Computed values

r2SCAN meta-GGA predicts that MoNiAl2 (No. 225) (ε_biax = +1% in the (001) plane) has a computed bandgap energy of 0.00 eV.
r2SCAN meta-GGA gives LaY2AlN (No. 123) a computed bandgap energy of 0.00 eV.
Experimentally, unstrained MgTiO3 (R-3) has a band gap of 3.7 eV (298 K). SOGGA11-X predicts that MgTiO3 (R3c) (on the lattice of MgSnO3) has a computed bandgap energy of 7.17 eV.
r2SCAN+D3(BJ)-ATM predicts that TiPd2 (I4/mmm) has a computed bandgap energy of 0.00 eV.
Experimentally, Lu3NbO7 (alloy, Fm-3m) has a band gap of 3.8 eV (absorption edge in optical transmission). HSE06 hybrid DFT predicts that Lu3NbO7 (No. 63) has a computed bandgap energy of 4.37 eV.
HSE06 hybrid DFT gives ZnCd3Te4 (No. 38) a computed bandgap energy of 1.72 eV.
r2SCAN meta-GGA gives NbTiZnIn (P4mm) (on the lattice of HfTiZnIn) a computed bandgap energy of 0.00 eV.
HSE06 hybrid DFT predicts that InGaAlBSb4 (I-4) has a computed bandgap energy of 0.98 eV.